Compound, Space group, Case, Method, Remark, Result, experiment
zinc-blende gallium antimonide, F4̄3m, -, DFT-PBE, -, volume 30.0 Å³ per atom, -
tetragonal ScNbO₄ (scandium niobate), P4̄m2, under an applied pressure of 5 GPa, DFT-PBE, -, computed E_g^dir 2.206 eV, "ScNbO4 (monoclinic wolframite-type, P2/c) at ambient pressure: band gap 4.8 eV (powder, UV-vis diffuse reflectance)"
monoclinic SiGe₃, C2/m, -, DFT-HSE06, "doubtful: the step to a band edge, which was taken from another method's bands, may not hold here", computed E_g^dir 1.026 eV, -
WC-type niobium nitride, -, -, LAK, -, density of states within about 0.2 eV of the Fermi energy 0.071 states/eV per atom, -
trigonal CSi₃, P3m1, -, DFT-PBEsol, -, volume 14.5 Å³ per atom, -
monoclinic Ga₄Al₂P₃N₃, Pm, -, DFT-PBEsol, -, mass density 4.259 g/cm³; average nearest-neighbor distance 2.050 Å; unit-cell parameter a 6.076 Å; lattice constant b 3.491 Å; lattice parameter c 8.599 Å; cell angle beta (conventional cell) 90.33 °, -
trigonal InGa₂NAs₂, P3m1, -, DFT-PBE, -, mass density 5.412 g/cm³; average nearest-neighbor distance 2.288 Å; unit-cell parameter a 3.896 Å; lattice parameter c 9.759 Å; average N-site bond length (4 nearest neighbors) 2.217 Å, -
trigonal Ga₂AlSbAs₂, P3m1, -, DFT-PBEsol, -, mass density 4.871 g/cm³; average nearest-neighbor distance 2.488 Å; unit-cell parameter a 4.126 Å; lattice parameter c 10.13 Å; average Sb-site bond length (4 nearest neighbors) 2.606 Å, -
rhombohedral KNbS₃, R3m, -, MACE-MPA-0 (machine-learned potential), -, lowest ω_opt(Γ) (< 0 if imaginary) 72.04 cm⁻¹, -
cubic perovskite CsHgCl₃, -, -, DFT-PBE, -, incompressibility 28 GPa, -
monoclinic Re₃SSe₄Te, Cm, -, PBE+D3(BJ), -, mass density 9.569 g/cm³; average nearest-neighbor distance 2.473 Å; unit-cell parameter a 12.82 Å; lattice constant b 3.215 Å; lattice parameter c 10.03 Å; cell angle beta (conventional cell) 119.7 °, -
tetragonal TiWC₂, P4/mmm, -, DFT-r2SCAN, -, enthalpy of formation -0.55 eV atom⁻¹, -